First-principles data

Compound; Symmetry; Case; Functional; Remark; Result; experiment
LiSi2N3; Cmc21; -; GW (G0W0@PBE); -; theoretical electronic band gap 6.7 eV; band gap 6.4 eV (powder)
Sn2STe (11-20) surface; R-3m; film 8.5 angstroms in thickness; PBE; -; electron affinity 3.7 eV; -
Zr3Hf3C2N4; Pm; -; optB88-vdW; doubtful: it includes the strain energy of another functional's geometry; ΔH_mix relative to Hf3CN2 (P21/m) and Zr3CN2 (P21/m) 7.302 meV/atom; -
BaSr3; Fm-3m; -; PET-OMAD-S (machine-learned potential); -; bulk modulus B0 10 GPa; -
CsCl-type KBr; -; -; PBEsol; -; "mean clamped-ion dielectric constant 2.986; n_avg (long-wavelength limit, mean over directions) 1.728; linear birefringence (e-ray index minus o-ray index) 0.000"; KBr (Fm-3m): electronic permittivity 2.34 (square of refractive index), refractive index 1.53 (infrared window)
GeBiSbSe4; R3m; -; optB88-vdW; -; electron band mass 0.17 m_0; -
Ni5Pt2IrSi4; P3m1; -; SevenNet-0 (machine-learned potential); -; "elastic stiffness c11 215.2 GPa; elastic stiffness c12 292.6 GPa; elastic stiffness c13 164.9 GPa; elastic stiffness c33 157.0 GPa; elastic stiffness c44 10.91 GPa"; -
Zr2Si3Ge5; I-4m2; -; PBE; doubtful: it includes the strain energy of another functional's geometry; E_form 0.3 eV per atom; -